According to PBEsol, ScAl3O6 (space group R3, #146) has a D_calc of 3.927 g/cc, a mean nearest-neighbour (NN) spacing of 1.904 angstrom, a cell parameter a of 4.967 angstrom, a c of 13.18 angstrom and an avg. NN distance at the Al site (6 neighbors) of 1.923 angstrom.
At the LDA level, HfTiO4 (space group I-4m2) (at 10 GPa) shows a V/N of 12 Å³/atom.
According to PBE, HfNi2Si2 (space group I4/mmm, #139) (+3% biaxial strain in the (100) plane) has a density of states within about 0.2 eV of the Fermi energy of 0.567 states/eV per atom.
According to PBE, scheelite-type RbReO4 has a cell parameter a of 5.997 angstrom, a c of 13.49 angstrom, a D_calc of 4.596 g/cc and a mean nearest-neighbour (NN) spacing of 1.950 angstrom. Experiment gives RbReO4 (I41/a) a = 5.833, c = 13.254 Å (295 K, neutron powder diffraction) and a density of 4.99 g/cm³ (H0_4).
According to LDA, SnSb (space group P63/mmc, #194) (remark: doubtful: it includes the strain energy of another functional's geometry) has a total energy with respect to the P-6m2 structure of -96.40 meV per atom.
According to LDA, Pb2CaI6 (space group P3m1, #156) has a calculated direct band gap of 2.232 eV.
At the PET-MAD-S 1.6 (machine-learned potential) level, ordered Sn0.5Si0.5O2 (space group Pmn21, #31) (+2.4% biaxial strain in the (001) plane) shows an energy difference ΔE with respect to the unstrained lattice of 14.23 meV per atom and a half-trace of the in-plane stress tensor (compression negative) of 9.501 GPa.
At the MACE-MPA-0 (machine-learned potential) level, FeMnNiPt (space group P4/mmm) shows a second-order elastic constant C44 of 123.6 GPa, a Poisson's ratio (Hill) of 0.294, a polycrystalline longitudinal elastic wave velocity v_l of 5.196 km s⁻¹, an isotropic aggregate V_S of 2.807 km s⁻¹ and an elastic-constant Debye temperature T_D of 394.2 K.
At the PBEsol level, La3In (space group P63/mmc, #194) (-1.2% biaxial strain in the (10-10) plane) shows a V/N of 30 Å³/atom. In experiments on unstrained La3In (Pm-3m), the volume is 32.88 Å³/atom (diffraction).
According to HSE06, Ga2S3 (space group R-3c) (+1.2% biaxial strain in the (0001) plane) has a calculated energy gap of 1.2 eV. When unstrained Ga2S3 (Cc) is measured, the band gap is 2.8 eV.
According to r2SCAN, Sb2GaAs3 (space group Imm2) (on the lattice of In2GaAs3) has a mean nearest-neighbour (NN) spacing of 2.527 angstrom and an avg. NN distance at the Sb site (4 neighbors) of 2.754 angstrom.
At the rev-vdW-DF2 level, Pb3SnO4 (space group I4mm, #107) shows a V/N of 20 Å³/atom.